First-principles data

VWCo2Si2 (space group Pmc21) / PBE / DOS within ~0.4 eV of EF 0.715 states/eV per atom
ZnMgCl4 (space group No. 12) / PBE+D3(BJ) / K0 23 GPa
CdMgTe2(11-20) (space group No. 156), thickness t = 6.9 Å / LDA (remark: doubtful: it includes the strain energy of another functional's geometry) / surface energy per unit area 0.37 J/m²
ZrSn2S6 (space group C2/m), sheet, 1 layer / HSE06@PBE / ionization energy 7.23 eV
K2NiF4-type PbBa2O4(001), thickness t = 13.3 Å / PBE+D3(BJ) / EA 2.42 eV
Hf3S4Se2 (space group No. 12), 2D sheet, 2-layer slab / GLLB-SC / computed smallest valence-to-conduction band gap at the same k-point 1.687 eV
2H-TaS2, 2D sheet, 2-layer slab / LDA / vacuum work function 6.19 eV; vs measured: TaS2 (P63/mmc): work function = 5.6 eV
PdPtSi2(010) (space group No. 26), thickness t = 12.0 Å / PET-OMAD-S (machine-learned potential) / surface energy per unit area 2.12 J/m²
SnSi3CGe3(010) (space group No. 8), thickness t = 5.8 Å / PET-MAD-S 1.6 (machine-learned potential) / surface energy per unit area 1.18 J/m²
lonsdaleite Si(10-10), film thickness: 16.6 Å, termination: H / PET-OMat-S (machine-learned potential) / surface formation energy with respect to the bulk and H2 molecules 0.081 J/m²
ScGaN2 (space group R-3m) / HSE03 / computed smallest valence-to-conduction band gap at the same k-point 3.780 eV
TiHfGeSi3 (space group No. 5) / PET-OMat-S (machine-learned potential) / formation enthalpy -0.45 eV atom⁻¹